How well do first-principles methods describe ZrSiSe (P4/nmm)?

### Volume
| source | value | notes |
|---|---|---|
| expt. | 18.30 Å³/atom | diffraction |
| MACE-MPA-0+D3(BJ) (machine-learned potential) | 17.81 Å³/atom | calculated |
| PET-MAD-S 1.6+D3(BJ) (machine-learned potential) | 18.35 Å³/atom | calculated |
| PET-OMAD-S (machine-learned potential) | 17.95 Å³/atom | calculated |
| PBE | 18.83 Å³/atom | calculated |
| SCAN+rVV10 | 18.74 Å³/atom | calculated |
| PBE+D3(BJ) | 17.96 Å³/atom | calculated |
| PBEsol | 17.98 Å³/atom | calculated |
| PET-MAD-S 1.6 (machine-learned potential) | 18.77 Å³/atom | calculated |
| PET-OMAD-S+D3(BJ) (machine-learned potential) | 17.26 Å³/atom | calculated |
| rev-vdW-DF2 | 18.46 Å³/atom | calculated |
| LDA | 17.6 Å³/atom | calculated |
| r2SCAN | 18.79 Å³/atom | calculated |
| MACE-MPA-0 (machine-learned potential) | 18.57 Å³/atom | calculated |
| r2SCAN+rVV10 | 18.55 Å³/atom | calculated |

### Bulk modulus
| source | value | notes |
|---|---|---|
| expt. | 80 GPa | tetragonal P4/nmm, 298 K, Birch-Murnaghan fit, B0' = 16, high-pressure synchrotron XRD |
| PBE | 77.88 GPa | calculated |
| PET-OMAD-S (machine-learned potential) | 108.6 GPa | calculated |
| r2SCAN | 80 GPa | calculated |
| r2SCAN+rVV10 | 107 GPa | calculated |
| MACE-MPA-0+D3(BJ) (machine-learned potential) | 129.8 GPa | calculated |
| MACE-MPA-0 (machine-learned potential) | 95.1 GPa | calculated |
| PBEsol | 118 GPa | calculated |
| PET-MAD-S 1.6+D3(BJ) (machine-learned potential) | 93.01 GPa | calculated |
| PBE+D3(BJ) | 120 GPa | calculated |
| LDA | 129.5 GPa | calculated |
| PET-MAD-S 1.6 (machine-learned potential) | 92.47 GPa | calculated |